Simulation summary

Within PBEsol, LaSH in P-6m2 (at 12 GPa) is found to have a hole mass (harmonic mean over directions) of 0.372 m_e.
La3Li3Sb4 in I-43d was studied in PBEsol, where its hole mass (harmonic mean over directions) equals 0.468 m_e.
Within SCAN, Mg$_2$HfGeO$_6$ in R3, rhombohedral (+3.6% [0001] uniaxial strain) is found to have a hole mass (harmonic mean over directions) of 1.498 m_e.
Within PBEsol, Ag$_2$InF$_5$ in Cmcm, orthorhombic (-0.5% biaxial strain parallel to (010)) is found to have a hole mass (harmonic mean over directions) of 3.067 m_e.
Within LDA, rutile SnO$_2$ in P4$_2$/mnm, tetragonal (-0.75% biaxial strain parallel to (100)) is found to have a hole mass (harmonic mean over directions) of 1.397 m_e, an energy relative to the unstrained cell of 0.899 meV/atom and a mean in-plane stress, positive in tension of -1.655 GPa.
Within GLLB-SC, O3-NaCoO$_2$ (+1% [1$\bar{1}$00] uniaxial strain) (remark: doubtful) is found to have a hole mass (harmonic mean over directions) of 3.985 m_e.
CdZn$_3$SnO$_6$ in R3m, rhombohedral was studied in r2SCAN (remark: doubtful: the gap is so narrow that the bands may be inverted), where its hole mass (harmonic mean over directions) equals 0.355 m_e.
Within r2SCAN+rVV10, PPbF$_7$ in P$\bar{1}$, triclinic (remark: doubtful) is found to have a hole mass (harmonic mean over directions) of 3.533 m_e.
Within r2SCAN, C$_8$H$_8$I$_4$ in P2$_1$/c, monoclinic (+1% [010] uniaxial strain) is found to have a hole mass (harmonic mean over directions) of 1.287 m_e.
tetragonal Sr$_2$NiWO$_6$ (-2% [001] uniaxial strain) was studied in r2SCAN, where its hole mass (harmonic mean over directions) equals 0.697 m_e and its largest spin moment on one atom equals 1.685 μB. In experiments on unstrained Sr2NiWO6 (tetragonal B-site ordered double perovskite, I4/m), the ordered moment is 1.9 μB (for Ni, 1.5 K, neutron powder diffraction).
CsSnF$_3$ in R3c, rhombohedral was studied in r2SCAN, where its hole mass (harmonic mean over directions) equals 1.293 m_e.
Within TASK, KNbO$_3$ in Amm2, orthorhombic (remark: doubtful) is found to have a hole mass (harmonic mean over directions) of 1.691 m_e.